According to vdW-DF-cx, delafossite CuInO₂ has a volume of 13.8 Å3/atom. In experiments on CuInO2 (R-3m), the volume is 13.60 Å³/atom (diffraction).